Computed values

[DFT (r2SCAN)] Ba4Cu3Ge20 in Pm-3n: lattice parameter a = 10.688 Å; vs experimental value: a = 10.676 Å (diffraction)
[hybrid DFT (HSE06)] perovskite BaZrS3 in Pnma: calculated band gap E_g = 1.82 eV; vs experimental value: band gap 1.88 eV (powder, diffuse reflectance)
[DFT (PBE)] Ni2B in I4/mcm: heat of formation = -0.29 eV atom⁻¹; vs experimental value: formation enthalpy -63.8 kJ/mol (tetragonal, 298 K)
[vdW-DF2] KCu3S2 in C2/m (remark: it relaxed far from the starting structure): calculated direct band gap = 0.29 eV; vs experimental value: band gap 1.46 eV (powder, UV-vis absorption)
[revTPSS] NaH3Se2O6 in P2_1/c: heat of formation = -0.94 eV atom⁻¹; vs experimental value: formation enthalpy -1316.6 kJ/mol (single crystal, 298.15 K, solution/reaction calorimetry)
[optB86b-vdW] TbN in Fm-3m: mean atomic volume = 14.8 A^3/atom; vs experimental value: volume 15.01 Å³/atom (diffraction)
[vdW-DF2] cubic perovskite RbCaF3: K_0 = 51 GPa; vs experimental value: bulk modulus 50.33 GPa (cubic perovskite, 298 K, adiabatic, from single-crystal elastic constants, ultrasonic pulse)
[LAK] fangite (Tl3AsS4): lattice parameter a = 9.216 Å, unit cell dimension b = 11.307 Å, unit cell dimension c = 9.430 Å; vs experimental value: a = 8.894, b = 10.855, c = 9.079 Å (diffraction, on the paper's own axes)
[OFR2] matlockite-type PbBrF: lattice parameter a = 4.146 Å, unit cell dimension c = 7.569 Å; vs experimental value: a = 4.188, c = 7.605 Å (tetragonal)
[HSE06+D3] CeSi in Pnma: lattice parameter a = 8.193 Å, unit cell dimension b = 3.910 Å, unit cell dimension c = 5.840 Å; vs experimental value: a = 8.301, b = 3.966, c = 5.965 Å (295 K, neutron powder diffraction, on the paper's own axes)
[SCAN] CaNb2O6 in Pbcn: lattice parameter a = 14.964 Å, unit cell dimension b = 5.743 Å, unit cell dimension c = 5.214 Å; vs experimental value: a = 14.986, b = 5.748, c = 5.225 Å (powder, X-ray diffraction, on the paper's own axes)
[DFT (r2SCAN)] BaMnF4 in Cmc21: calculated direct band gap = 3.34 eV